Simulation summary

rhombohedral NaPSe2 [R-3m] was studied in HSE06, where its E_f equals -0.34 eV/atom.

rhombohedral In3GaTe2Se2 [R3m] was studied in LDA, where its E_f equals -0.37 eV/atom.

InCu2SiS4 [I-42m] was studied in LDA, where its E_f equals -0.52 eV/atom.

Within GLLB-SC, trigonal MgGeN2 [P3m1] is found to have a calculated E_g of 1.31 eV. In experiments on MgGeN2 (Pna21), the band gap is 4.28 eV (film, optical transmittance).

tetragonal cesium mercury tin telluride Cs2HgSnTe4 [I-42m] was studied in PET-OMAD-S (machine-learned potential), where its K_0 equals 15 GPa.

Within LDA, orthorhombic iron cobalt aluminum silicide FeCo5Al3Si3 [Imm2] (remark: doubtful: it includes the strain energy of another functional's geometry) is found to have an E_f of -0.59 eV/atom.

Within PBEsol, tetragonal CoAuSn4 intermetallic [P4/mmm] is found to have an E_f of -0.13 eV/atom.

tetragonal LaLuCu2O2Se2 [P4mm] (uniaxial strain ε = -0.8% along [100]) was studied in PBEsol, where its calculated direct band gap equals 1.056 eV.

Within MACE-MPA-0 (machine-learned potential), rhombohedral magnesium lead sulfide Mg2Pb3S5 [R-3m] (uniaxial strain ε = +1% along [1-100]) is found to have a wavenumber of the lowest-lying optical phonon at the Brillouin zone centre (negative if imaginary) of 32.65 cm-1.

tetragonal Sr3Lu2Ag2O5Se2 [I4/mmm] was studied in r2SCAN+D3(BJ), where its m_h* (harmonic average over directions) equals 0.775 mₑ.

rhombohedral calcium tantalum nitride CaTaN2 [R-3m] was studied in r2SCAN+D3(BJ), where its mean density of states in a window of roughly ±0.2 eV centred on E_F equals 0.311 states/eV per atom and its mean carrier speed at the Fermi energy equals 6.098 10⁵ m/s.

rhombohedral CdZn4Se2Te3 [R3m] (uniaxial strain ε = -2% along [1-100]) was studied in PBEsol, where its wavenumber of the lowest-lying optical phonon at the Brillouin zone centre (negative if imaginary) equals 24.44 cm-1.

Within r2SCANh, rhombohedral Al2B3P4Sb [R3m] is found to have a V/N of 16.3 A^3/atom.

Within SevenNet-0 (machine-learned potential), cubic Cd4In6O12Te [I-43m] is found to have a Poisson's ratio (Hill) of 0.400, a speed of sound (longitudinal, polycrystalline) of 4.226 km s⁻¹, a polycrystalline transverse sound velocity of 1.728 km s⁻¹ and a Debye temperature from elastic constants of 211.3 K.

Within r2SCAN+SOC, cubic SnGe5N8 [F-43m] (-1.6% equibiaxial strain in (001)) is found to have a strain-induced change in total energy of 6.139 meV atom⁻¹ and a half-trace of the in-plane stress tensor (compression negative) of -6.001 GPa.

Within PET-OMat-S (machine-learned potential), Ti2TaAl9 [Fmmm] is found to have a V/N of 15.9 A^3/atom.

Within r2SCAN, MgSiO3 ilmenite (uniaxial strain ε = +1.5% along [0001]) is found to have a V/N of 8.8 A^3/atom. As measured, unstrained MgSiO3 (R-3) has a volume of 8.75 Å³/atom (diffraction).

Within HSE06, tetragonal CsMg4PAs2 [P4/mmm] (remark: doubtful) is found to have an electron effective mass m* of 0.36 mₑ.

rhombohedral HgSiF6 [R-3] was studied in HSE06, where its calculated direct band gap equals 5.555 eV.

Within HSE06, VPt [P4/mmm] (+4.5% biaxial strain in the (100) plane, other dimensions held) is found to have a mean density of states in a window of roughly ±0.2 eV centred on E_F of 0.483 states/eV per atom, a mean carrier speed at the Fermi energy of 6.407 10⁵ m/s, a strain-induced change in total energy of 107.5 meV atom⁻¹ and a half-trace of the in-plane stress tensor (compression negative) of 24.58 GPa.

Within PBEsol, orthorhombic Be3CdSe2Te2 [Fmm2] is found to have a m_h* (harmonic average over directions) of 0.277 mₑ, a Hill shear modulus of 33.02 GPa, a Hill-averaged Young's modulus of 84.03 GPa, a Γ-point frequency of the computational cell's topmost phonon branch of 515.4 cm-1, an enthalpy of mixing ΔH_mix from the P-4m2 end members Be2SeTe and Cd2SeTe of 39.20 meV atom⁻¹ and a Poisson's ratio (Hill) of 0.273.

Within PET-OMAD-S (machine-learned potential), trigonal scandium aluminum nitride Sc2AlN3 [P-3m1] (remark: without LO-TO splitting) is found to have a maximum zone-center phonon frequency (no LO-TO splitting) of 699 cm-1.

Ni3PdO4 [Fmmm] was studied in PBEsol, where its K_0 equals 203 GPa.

monoclinic CsLiHfBr4Cl2 [C2] was studied in r2SCAN, where its ⟨d⟩ from the Hf site to its 6 NNs equals 2.565 Å.